DFT results

Task: estimate the DFT-PBE result for SiO2 (P6322) (-1.5% biaxial strain in the (11-20) plane) (remark: doubtful: the cell may not be fully relaxed).
Answer: mean electron mass 0.56 m_e
When SiO2 (amorphous) is measured, the electron mass is 0.5 m_e (film, tunnelling effective mass, thermally grown thin oxide, Fowler-Nordheim tunnelling).

Task: estimate the GFN1-xTB (tight binding) result for CuBr2 (C2/m, No. 12) (remark: doubtful: it relaxed to a cell whose proportions differ from the given one's by over 8%).
Answer: density of states within about 0.2 eV of the Fermi level 1.079 states/eV per atom and mean Fermi velocity 1.834 10⁵ m/s

Task: estimate the MEAM (force field) result for MnNi4 (R-3m, No. 166).
Answer: volume 11 Å³/atom

Task: estimate the PBEsol+D3 result for AlN (P63/mmc, No. 194) (+0.75% axial strain in the [11-20] direction).
Answer: hole mass (harmonic mean over directions) 0.683 m_e, energy relative to the unstrained cell 0.848 meV/atom and uniaxial stress, positive in tension 4.251 GPa

Task: estimate the DFT-PBEsol result for ordered Na0.5Li0.5TaO3 (R3, No. 146).
Answer: density 7.213 g/cm³, mean distance to the nearest neighbour 1.981 Å, lattice constant a 5.329 Å and mean distance from the Ta site to its 6 nearest neighbours 1.982 Å

Task: estimate the PET-OMAD-S (machine-learned potential) result for PtAuNi2Si2 (P3m1) (-1.5% biaxial strain in the (0001) plane).
Answer: volume 14 Å³/atom

Task: estimate the DFT (LDA) result for InAlNSb (R3m, No. 160) (remark: doubtful).
Answer: mean Fermi velocity 4.546 10⁵ m/s

Task: estimate the SevenNet-l3i5 (machine-learned potential) result for Ce2NiSi3 (P-6m2) (+3% uniaxial strain along [11-20], other dimensions held).
Answer: energy relative to the unstrained cell 8.758 meV/atom and uniaxial stress, positive in tension 4.729 GPa

Q: What does DFT-PBEsol give for MnP-type FeP (Pnma)?
A: The volume is 11 Å³/atom.
Measurements on it find a volume of 11.80 Å³/atom (diffraction).

Q: What does DFT-PBEsol give for Pt3Cd3Sn2 (Pm, No. 6) (-2% isotropic strain within the (001) plane)?
A: The density of states within about 0.2 eV of the Fermi level is 0.335 states/eV per atom and the mean in-plane stress, positive in tension is -1.949 GPa.

Q: What does HSE06@PBE give for ordered In0.5Al0.5GaS3 (Cm, No. 8) (+1.5% axial strain in the [010] direction)?
A: The calculated band gap is 2.5 eV.

Task: estimate the WC result for Pb3Ge2Si (P3m1, No. 156) (at a pressure of 0.5 GPa).
Answer: calculated band gap 0.0 eV

Q: What does DFT-PBE give for ordered In0.4Al0.6As (R3m, No. 160)?
A: The hole mass (harmonic mean over directions) is 0.102 m_e.

Q: What does DFT-PBEsol give for In2GaAlP4 (Cm) (-3% biaxial strain in the (001) plane)?
A: The volume is 22 Å³/atom.

Task: estimate the DFT-PBEsol result for ordered In0.5Ga0.5As0.5Sb0.5 (Pmm2, No. 25).
Answer: energy of formation -0.1 eV/atom

Task: estimate the WC result for YN (P4/nmm, No. 129).
Answer: energy relative to the rocksalt structure 505.7 meV/atom

Task: estimate the PBE+D4 result for In2B4N3P3 (Cm, No. 8) (remark: doubtful: it includes the strain energy of another functional's geometry).
Answer: energy of formation -0.1 eV/atom

Q: What does DFT-PBE give for BaPbTi2O6 (P4/mmm) (+1% biaxial strain in the (110) plane)?
A: The lattice constant a is 4.007 Å, the lattice constant c is 8.065 Å, the density is 6.877 g/cm³, the mean distance to the nearest neighbour is 2.164 Å, the shortest distance from Ti to its first shell of neighbours is 1.985 Å and the longest distance from Ti to its first shell of neighbours is 2.048 Å.

Q: What does MACE-MPA-0+D3(BJ) (machine-learned potential) give for ordered In0.25Ga0.75Se0.5S0.5 (P3m1, No. 156) (+2.4% isotropic strain within the (10-10) plane)?
A: The energy relative to the unstrained cell is 6.130 meV/atom and the mean in-plane stress, positive in tension is 1.550 GPa.

Task: estimate the PET-OMAD-S (machine-learned potential) result for TaZrN2 (P-6, No. 174).
Answer: bulk modulus 257 GPa

Q: What does DFT (LDA) give for SnMoS2Se2 (P3m1, No. 156)?
A: The density of states within about 0.2 eV of the Fermi level is 0.274 states/eV per atom.

Task: estimate the DFT-PBE result for ScTa (P4/mmm, No. 123).
Answer: density of states within about 0.2 eV of the Fermi level 1.287 states/eV per atom

Q: What does LAK give for CaCdO2 (P4/mmm, No. 123) (+3.6% isotropic strain within the (001) plane) (remark: without LO-TO splitting)?
A: The top optical phonon is 440 cm-1.

Task: estimate the SCAN result for LaYO3 (P3m1, No. 156) (+1.5% axial strain in the [0001] direction).
Answer: volume 15 Å³/atom